First-principles data

## BaSi$_{2}$ [P6/mmm], -3% (11-20) biaxial strain, out-of-plane dimension fixed
M06-SX results
calculated band gap: 0.00 eV
measured: unstrained BaSi2 (orthorhombic BaSi2 type, Pnma): band gap = 1.3 eV (300 K, indirect)

## NaAsS$_{2}$ [R-3m]
mBEEF results
calculated band gap: 1.53 eV
measured: NaAsS2 (P21/c): band gap = 2.23 eV

## MgTe [R-3m], under uniaxial strain of +2% in the [11-20] direction
HSE06+D3 results
calculated band gap: 2.73 eV
measured: unstrained MgTe (F-43m): band gap = 3.6 eV

## InAl4Sb5 [I-4m2], -0.8% biaxial strain in the (001) plane
HSE06 results
calculated band gap: 1.65 eV

## Sn$_{2}$PbSi [I-42d], under uniaxial strain of -1% in the [110] direction
r2SCAN results
calculated band gap: 0.00 eV

## ScRhPtAu [Pmmm]
HSEsol results
calculated band gap: 0.00 eV

## Ga$_{5}$AlPSb$_{5}$ [P3m1], cell parameters taken from Ga$_{5}$AlPAs$_{5}$
HSE06 results
calculated band gap: 0.00 eV

## zinc-blende BeSe [F-43m], +2.4% (111) biaxial strain, out-of-plane dimension fixed
GW (G₀W₀@HSE06) results
calculated band gap: 4.15 eV
measured: unstrained BeSe (F-43m): band gap = 4.2 eV